Computed values

With GGA-PBEsol, we obtain for Fe2Co3Ag3 [P4mm] (-0.75% uniaxial strain along [001]) a length of lattice vector a of 3.835 Å, a c of 7.157 Å, a D_calc of 9.656 g/cm^3, a mean nearest-neighbor separation of 2.506 Å, a min. Co–1NN distance of 2.386 Å and a maximum first-shell bond length around cobalt of 2.720 Å.
With LDA, we obtain for tetragonal ordered KTa0.5Nb0.5O3 [P4/mmm] a length of lattice vector a of 3.960 Å, a c of 7.919 Å, a D_calc of 5.992 g/cm^3 and a mean nearest-neighbor separation of 2.141 Å.
Calculations on CuPt-ordered In0.5Ga0.5Sb (+1% (0001) biaxial strain) with GGA-PBEsol yield a length of lattice vector a of 4.513 Å, a c of 21.80 Å, a D_calc of 5.547 g/cm^3, a mean nearest-neighbor separation of 2.704 Å, a min. Sb–1NN distance of 2.650 Å and a maximum first-shell bond length around antimony of 2.821 Å.
Calculations on hexagonal ordered W0.5Mo0.5Co3 [P-6m2] (P = 5 GPa) with GGA-PBEsol yield a length of lattice vector a of 5.012 Å, a c of 4.013 Å, a D_calc of 12.04 g/cm^3, a mean nearest-neighbor separation of 2.447 Å, a min. W–1NN distance of 2.503 Å and a maximum first-shell bond length around tungsten of 2.506 Å.
Calculations on trigonal PbSi3C3Sn [P3m1] with rVV10 yield a length of lattice vector a of 3.161 Å, a c of 14.47 Å, a D_calc of 5.920 g/cm^3, a mean nearest-neighbor separation of 2.081 Å, a min. C–1NN distance of 1.915 Å and a maximum first-shell bond length around carbon of 1.933 Å.
Calculations on Sn2Si3 [Imm2] (-0.5% biaxial strain in the (100) plane) with GGA-PBEsol yield a length of lattice vector a of 4.134 Å, a b lattice parameter of 20.67 Å, a c of 5.870 Å, a D_calc of 4.259 g/cm^3, a mean nearest-neighbor separation of 2.449 Å and a min. Si–1NN distance of 2.338 Å.
Calculations on monoclinic Cs6ZnSnS6 [Cm] (-1.2% (100) biaxial strain) with GGA-PBEsol yield a length of lattice vector a of 9.230 Å, a b lattice parameter of 13.52 Å, a c of 8.078 Å, a D_calc of 3.985 g/cm^3, a mean nearest-neighbor separation of 2.773 Å and a min. Sn–1NN distance of 2.383 Å.
Calculations on orthorhombic ordered NiGe0.5Si0.5 [Pmn21] (-1.5% [100] uniaxial strain) with GGA-PBE yield a length of lattice vector a of 3.342 Å, a b lattice parameter of 5.373 Å, a c of 5.771 Å, a D_calc of 6.989 g/cm^3, a mean nearest-neighbor separation of 2.324 Å and a min. Si–1NN distance of 2.279 Å.
With GGA-PBEsol, we obtain for cubic potassium tantalate a length of lattice vector a of 3.990 Å, a D_calc of 7.006 g/cm^3, a mean nearest-neighbor separation of 2.160 Å, a min. Ta–1NN distance of 1.995 Å and a maximum first-shell bond length around tantalum of 1.995 Å. When it is measured, a = 3.99 Å (cubic perovskite) and the density is 7.015 g/cm³ (cubic, single crystal).
Calculations on Ti7Cu3Al4 [P4mm] with GGA-PBE yield a length of lattice vector a of 2.814 Å, a c of 27.23 Å, a D_calc of 4.881 g/cm^3 and a mean nearest-neighbor separation of 2.754 Å.
With GGA-PBE, we obtain for monoclinic W2MoGe3Si3 [Cm] (-0.75% (001) biaxial strain) a length of lattice vector a of 12.23 Å, a b lattice parameter of 4.613 Å, a c of 4.665 Å, a D_calc of 9.838 g/cm^3, a mean nearest-neighbor separation of 2.615 Å and a min. Si–1NN distance of 2.563 Å.
With GGA-PBEsol, we obtain for monoclinic zirconia [P21/c] (P = 12 GPa) a length of lattice vector a of 4.964 Å, a b lattice parameter of 5.210 Å, a c of 5.027 Å, a D_calc of 6.344 g/cm^3, a mean nearest-neighbor separation of 2.041 Å and a min. O–1NN distance of 2.013 Å. Measurements on ZrO2 (P21/c) find a = 5.151, b = 5.212, c = 5.317 Å (high-resolution neutron powder diffraction, on the paper's own axes). Measurements on ZrO2 (monoclinic baddeleyite, P21/c) at ambient pressure find a density of 5850 kg/m³ (298 K).
Calculations on orthorhombic ordered CsTlBr1.5Cl1.5 [Fmm2] (-0.8% [010] uniaxial strain) with r²SCAN yield a length of lattice vector a of 11.20 Å, a b lattice parameter of 11.58 Å, a c of 11.46 Å, a D_calc of 4.561 g/cm^3, a mean nearest-neighbor separation of 2.961 Å and a min. Cl–1NN distance of 2.625 Å.
Calculations on I-AuBr [I41/amd] with PBE+D3(BJ) yield a length of lattice vector a of 7.021 Å and a D_calc of 8.166 g/cm^3. Experiment gives it a = 6.94, c = 9.252 Å (diffraction). Experiment gives AuBr (phase not stated) a density of 7.9 g/cm³.
With GGA-PBE, we obtain for altaite (lead telluride) (+0.75% [111] uniaxial strain) a length of lattice vector a of 6.575 Å, a D_calc of 7.825 g/cm^3, a mean nearest-neighbor separation of 3.287 Å, a min. Pb–1NN distance of 3.287 Å, a maximum first-shell bond length around lead of 3.287 Å and a mean ε_trans of -0.250 %. In the lab, unstrained PbTe (Fm-3m) shows a density of 8.16 g/cm³ (300 K). In the lab, unstrained PbTe (cubic, Fm-3m) shows a = 6.46 Å (298 K).
Calculations on orthorhombic GdPrReB2 [Pnma] with PBE+U yield a length of lattice vector a of 7.060 Å, a b lattice parameter of 5.379 Å and a c of 10.42 Å.
With GGA-PBE, we obtain for monoclinic PtNi2 [C2/m] a length of lattice vector a of 11.21 Å, a b lattice parameter of 2.674 Å, a c of 5.234 Å, a D_calc of 13.65 g/cm^3, a mean nearest-neighbor separation of 2.514 Å and a conventional-cell β of 104.3 °.
Calculations on orthorhombic ordered InTe0.5S0.5 [Fmmm] with r²SCAN yield a length of lattice vector a of 6.984 Å, a b lattice parameter of 11.75 Å, a c of 11.77 Å, a D_calc of 5.356 g/cm^3, a mean nearest-neighbor separation of 2.829 Å and a min. Te–1NN distance of 2.816 Å.
With GGA-PBE, we obtain for TaZrN2 [P3m1] a length of lattice vector a of 3.322 Å, a c of 5.968 Å, a D_calc of 8.741 g/cm^3, a mean nearest-neighbor separation of 2.041 Å, a min. Ta–1NN distance of 1.981 Å and a maximum first-shell bond length around tantalum of 2.093 Å.
Calculations on rhombohedral ScSbSe2Te [R3m] with PBE+D3(BJ) yield a length of lattice vector a of 3.983 Å, a c of 28.62 Å, a D_calc of 5.728 g/cm^3 and a mean nearest-neighbor separation of 2.791 Å.
Calculations on a 2D sheet of MoSeTe with GGA-PBEsol yield a length of lattice vector a of 3.312 Å, a b lattice parameter of 6.067 Å, a mean nearest-neighbor separation of 2.591 Å, a z_max − z_min of the atomic positions of 3.918 Å, a min. Mo–1NN distance of 2.494 Å and a maximum first-shell bond length around molybdenum of 2.811 Å.
With GGA-PBEsol, we obtain for hexagonal BaZrIr6Si4 [P6/mmm] a length of lattice vector a of 5.539 Å, a c of 7.357 Å, a D_calc of 12.69 g/cm^3 and a mean nearest-neighbor separation of 2.541 Å.
Calculations on ScGeSbTe4 [R3m] (-1% biaxial strain in the (0001) plane) with r²SCAN+rVV10 yield a length of lattice vector a of 4.130 Å, a c of 42.36 Å, a D_calc of 5.968 g/cm^3, a mean nearest-neighbor separation of 2.885 Å, a min. Sb–1NN distance of 2.935 Å and a maximum first-shell bond length around antimony of 3.249 Å.
With GGA-PBEsol, we obtain for rhombohedral La2Au4CdGe [R-3m] (+1.6% (10-10) biaxial strain) a length of lattice vector a of 4.732 Å, a c of 27.24 Å, a D_calc of 11.59 g/cm^3, a mean nearest-neighbor separation of 2.891 Å, a min. Au–1NN distance of 2.833 Å and a maximum first-shell bond length around gold of 3.655 Å.
With GGA-PBEsol, we obtain for orthorhombic ordered In0.5Ga0.5As0.5Sb0.5 [Pmm2] (+0.75% (001) biaxial strain) a length of lattice vector a of 4.322 Å, a b lattice parameter of 4.357 Å, a c of 6.067 Å, a D_calc of 5.541 g/cm^3, a mean nearest-neighbor separation of 2.590 Å and a min. As–1NN distance of 2.537 Å.
Calculations on tetragonal Ga2AlPAs2 [I-4m2] with GGA-PBEsol yield a length of lattice vector a of 3.956 Å, a c of 16.77 Å, a D_calc of 4.395 g/cm^3, a mean nearest-neighbor separation of 2.412 Å, a min. As–1NN distance of 2.442 Å and a maximum first-shell bond length around arsenic of 2.444 Å.
Calculations on orthorhombic ordered In0.5Al0.5P0.5Sb0.5 [Pmm2] with r²SCAN yield a length of lattice vector a of 4.212 Å, a b lattice parameter of 4.285 Å, a c of 6.040 Å, a D_calc of 4.486 g/cm^3, a mean nearest-neighbor separation of 2.530 Å and a min. In–1NN distance of 2.594 Å.
Calculations on monoclinic ordered Al0.25In0.25Ga0.5Sb [Pm] (-1.6% (001) biaxial strain) with GGA-PBE yield a length of lattice vector a of 6.213 Å and a b lattice parameter of 4.398 Å.
Calculations on monoclinic ordered Sc0.25In0.75N [Cm] (+0.8% (001) biaxial strain) with GGA-PBEsol yield a length of lattice vector a of 12.90 Å, a b lattice parameter of 3.560 Å, a c of 6.072 Å, a D_calc of 6.051 g/cm^3, a mean nearest-neighbor separation of 2.131 Å and a min. Sc–1NN distance of 2.103 Å.
Calculations on hexagonal TiReSi [P-62m] (+3% [0001] uniaxial strain) with GGA-PBE yield a length of lattice vector a of 6.762 Å, a c of 3.340 Å, a D_calc of 9.873 g/cm^3, a mean nearest-neighbor separation of 2.525 Å, a min. Ti–1NN distance of 2.648 Å and a maximum first-shell bond length around titanium of 2.929 Å. As measured, unstrained TiReSi (P-62m) has a = 6.787, c = 3.223 Å.
Calculations on fluorite-type purple plague (P = 8 GPa) with GGA-PBEsol yield a length of lattice vector a of 5.882 Å, a D_calc of 8.190 g/cm^3, a mean nearest-neighbor separation of 2.547 Å, a min. Au–1NN distance of 2.547 Å, a maximum first-shell bond length around gold of 2.547 Å and a volume strain εV of -5.853 %. In the lab, AuAl2 (C1, Fm-3m) at ambient pressure shows a density of 7.5 g/cm³. In the lab, AuAl2 (fluorite, Fm-3m) at ambient pressure shows a = 6 Å (298 K).
Calculations on orthorhombic Ag9InSnBi [Amm2] (-0.75% [100] uniaxial strain) with GGA-PBEsol yield a length of lattice vector a of 4.149 Å, a b lattice parameter of 5.999 Å, a c of 17.85 Å, a D_calc of 10.56 g/cm^3, a mean nearest-neighbor separation of 2.908 Å and a min. Ag–1NN distance of 2.881 Å.